Calculated properties

EAM (force field) predicts that CoNiAl2 (space group P4/mmm) (under 4.5 GPa) (remark: without LO-TO splitting) has a highest zone-center phonon frequency of 380 cm-1. In the lab, unstrained SiC (3-layer polytype, F-43m) shows a highest zone-centre phonon of 795 cm⁻¹ (Raman). GGA-PBE gives 2H-SiC (space group P63mc) ((0001) in-plane biaxial strain of -1%) (remark: without LO-TO splitting) a highest zone-center phonon frequency of 824 cm-1. PET-OMAD-S (machine-learned potential) gives PdPtSbP (space group P3m1) (remark: without LO-TO splitting) a highest zone-center phonon frequency of 212 cm-1. GGA-PBE gives CuAu-ordered In0.5Ga0.5Sb (uniaxially strained by -1.2% along [100]) (remark: without LO-TO splitting) a highest zone-center phonon frequency of 202 cm-1. PET-MAD-S 1.6 (machine-learned potential) gives PdAu (space group R-3m) ((0001) in-plane biaxial strain of +2.4%) (remark: without LO-TO splitting) a highest zone-center phonon frequency of 193 cm-1. r2SCAN meta-GGA predicts that Li2SrSnS4 (space group I-42m) (under 3 GPa) (remark: without LO-TO splitting) has a highest zone-center phonon frequency of 399 cm-1. GGA-PBEsol predicts that Cs2GeI6 (space group Fm-3m) (uniaxially strained by -2.4% along [110]) (remark: without LO-TO splitting) has a highest zone-center phonon frequency of 166 cm-1. PET-MAD-S 1.6 (machine-learned potential) gives KSc2AgS4 (space group P2/m) (remark: without LO-TO splitting) a highest zone-center phonon frequency of 347 cm-1. MACE-MPA-0+D3(BJ) (machine-learned potential) predicts that Rb3AuO2 (space group R-3c) (remark: without LO-TO splitting) has a highest zone-center phonon frequency of 487 cm-1. GGA-PBE gives ordered KCl0.8I0.2 (space group P4/mmm) (remark: without LO-TO splitting) a highest zone-center phonon frequency of 185 cm-1. When unstrained H4NF (P63mc) is measured, the highest zone-centre phonon is 2876 cm⁻¹ (powder, Raman spectroscopy). r2SCAN meta-GGA gives H4NF (space group P63mc) (+1% biaxial strain in the (0001) plane, other dimensions held) (remark: without LO-TO splitting) a highest zone-center phonon frequency of 3180 cm-1. SevenNet-l3i5 (machine-learned potential) gives ordered Pt2Si0.25Ge0.75 (space group P-6m2) (remark: doubtful: it relaxed to a cell whose proportions differ from the given one's by over 8%; without LO-TO splitting) a highest zone-center phonon frequency of 297 cm-1. r2SCAN meta-GGA gives α-LiAlO2 (space group R-3m) (-1.5% uniaxial strain along [0001]) (remark: without LO-TO splitting) a highest zone-center phonon frequency of 734 cm-1. GGA-PBEsol gives ZrNF (space group F-43m) (+1% uniaxial strain along [001], other dimensions held) (remark: without LO-TO splitting) a highest zone-center phonon frequency of 518 cm-1. PET-OMat-S+D3(BJ) (machine-learned potential) gives ordered GaTe0.5Se0.5 (space group Cm) (remark: without LO-TO splitting) a highest zone-center phonon frequency of 287 cm-1. PET-OMat-S (machine-learned potential) gives a 2D sheet of NbS2 (+1% in-plane biaxial strain) (remark: without LO-TO splitting) a highest zone-center phonon frequency of 364 cm-1. Experimentally, Sn (β-Sn, I41/amd) has a highest zone-centre phonon of 126.6 cm⁻¹ (Γ5 mode, zero-pressure value of fit to pressure data, Raman spectroscopy). PET-OMat-S (machine-learned potential) gives hexagonal diamond Sn ((11-20) in-plane biaxial strain of -1%) (remark: without LO-TO splitting) a highest zone-center phonon frequency of 185 cm-1. SevenNet-0 (machine-learned potential) predicts that LuScO3 (space group P2/m) (remark: without LO-TO splitting) has a highest zone-center phonon frequency of 607 cm-1. GGA-PBE predicts that CaCdSSe (space group Pmm2) (remark: without LO-TO splitting) has a highest zone-center phonon frequency of 273 cm-1. As measured, MgO (rocksalt, Fm-3m) has a highest zone-centre phonon of 396 cm⁻¹ (single crystal, 300 K, infrared spectroscopic ellipsometry). MACE-MPA-0 (machine-learned potential) gives zinc-blende MgO (remark: without LO-TO splitting) a highest zone-center phonon frequency of 447 cm-1. PET-OMat-S+D3(BJ) (machine-learned potential) predicts that HfZrSnSe6 (space group P3m1) (remark: without LO-TO splitting) has a highest zone-center phonon frequency of 262 cm-1. PET-MAD-S 1.6+D3(BJ) (machine-learned potential) predicts that PbSnP2 (space group R3m) ((0001) in-plane biaxial strain of +1.5%) (remark: without LO-TO splitting) has a highest zone-center phonon frequency of 369 cm-1. SevenNet-l3i5 (machine-learned potential) gives TiIn3O6 (space group R3) (remark: without LO-TO splitting) a highest zone-center phonon frequency of 470 cm-1. SevenNet-0 (machine-learned potential) gives a 2D sheet of HfW2S3Se3 (+1.5% in-plane biaxial strain) (remark: without LO-TO splitting) a highest zone-center phonon frequency of 358 cm-1.